First-principles data

Calculations on Cs₄ClBr₃ (space group Cmmm) with DFT-PBE yield a cell length a of 8.687 Å, a unit cell dimension b of 17.37 Å, a lattice parameter c of 4.341 Å, a D_calc of 4.091 g/cm3, an average nearest-neighbor distance of 3.732 Å and a shortest Cl–neighbor distance in the first coordination shell of 3.713 Å. With DFT-PBEsol, we obtain for wurtzite ZnTe (space group P63mc) (-3% uniaxial strain along [0001]) a cell length a of 4.310 Å, a lattice parameter c of 6.832 Å, a D_calc of 5.832 g/cm3, an average nearest-neighbor distance of 2.599 Å, a shortest Zn–neighbor distance in the first coordination shell of 2.599 Å and a distance from zinc to the furthest atom in its first coordination sphere of 2.619 Å. In experiments on unstrained ZnTe (F-43m), the density is 5.54 g/cm³ (286 K). In experiments on unstrained ZnTe (P63mc), a = 4.27, c = 6.99 Å (diffraction). With DFT-PBEsol, we obtain for fcc platinum a cell length a of 3.917 Å, a D_calc of 21.56 g/cm3 and an average nearest-neighbor distance of 2.770 Å. In the lab, Pt (Fm-3m) shows a = 3.92 Å (fcc) and a density of 21450 kg/m³ (cubic, 293 K). Calculations on Ag₂CuSn (space group Pm) (+1.6% [010] uniaxial strain) with DFT-PBE yield a cell length a of 5.971 Å, a unit cell dimension b of 4.757 Å, a lattice parameter c of 10.12 Å, a D_calc of 9.192 g/cm3, an average nearest-neighbor distance of 2.831 Å and a shortest Ag–neighbor distance in the first coordination shell of 2.785 Å. With DFT-PBEsol, we obtain for WSiC₂ (space group P3m1) (biaxial ε∥ = +1.5%, (0001) plane) a cell length a of 3.135 Å, a lattice parameter c of 21.98 Å, a D_calc of 8.378 g/cm3, an average nearest-neighbor distance of 1.939 Å, a shortest W–neighbor distance in the first coordination shell of 1.964 Å and a distance from tungsten to the furthest atom in its first coordination sphere of 2.111 Å. With DFT-PBE, we obtain for SnGeSi4N8 (space group Pm) a cell length a of 7.955 Å, a unit cell dimension b of 3.047 Å, a lattice parameter c of 7.990 Å, a D_calc of 4.107 g/cm3, an average nearest-neighbor distance of 1.784 Å and a cell angle beta (conventional cell) of 119.8 °. Calculations on NbW₂Si₆ (space group Fmmm) (+2% [001] uniaxial strain) with DFT-PBEsol yield a cell length a of 4.549 Å, a unit cell dimension b of 7.901 Å, a lattice parameter c of 13.94 Å, a D_calc of 8.341 g/cm3, an average nearest-neighbor distance of 2.621 Å and a shortest W–neighbor distance in the first coordination shell of 2.624 Å. Calculations on Cu₂MnTiTe₄ (space group I4̄2m) (pressure: 4 GPa) with DFT-PBEsol yield a cell length a of 5.870 Å, a lattice parameter c of 11.78 Å, a D_calc of 6.055 g/cm3, an average nearest-neighbor distance of 2.522 Å and an average nearest-neighbor distance at the 4-coordinate Ti site of 2.590 Å. With DFT-PBEsol, we obtain for cubic perovskite SrNbO₃ (+2.4% [111] uniaxial strain) a cell length a of 4.028 Å, a D_calc of 5.810 g/cm3, an average nearest-neighbor distance of 2.175 Å, a shortest O–neighbor distance in the first coordination shell of 2.014 Å, a distance from oxygen to the furthest atom in its first coordination sphere of 2.014 Å and a ⟨ε⊥⟩ of -0.855 %. In the lab, unstrained SrNbO3 (cubic perovskite, Pm-3m) shows a = 4.023 Å. With PBE+D3(BJ), we obtain for RbNaO₈Cl₂ (space group R3m) a cell length a of 5.370 Å, a lattice parameter c of 25.83 Å, a D_calc of 2.374 g/cm3 and an average nearest-neighbor distance of 1.697 Å. With DFT-PBEsol, we obtain for Na₃Li₃CdBr₈ (space group C2/m) (biaxial ε∥ = +1.5%, (100) plane) a cell length a of 11.41 Å, a unit cell dimension b of 11.57 Å, a lattice parameter c of 8.094 Å, a D_calc of 3.705 g/cm3, an average nearest-neighbor distance of 2.810 Å and a shortest Li–neighbor distance in the first coordination shell of 2.770 Å. With DFT-PBE, we obtain for MgSc2C2 (space group P-6m2) (+1% biaxial strain in the (0001) plane) a cell length a of 3.682 Å, a lattice parameter c of 6.821 Å, a D_calc of 2.866 g/cm3, an average nearest-neighbor distance of 2.209 Å, a shortest Sc–neighbor distance in the first coordination shell of 2.163 Å and a distance from scandium to the furthest atom in its first coordination sphere of 2.495 Å.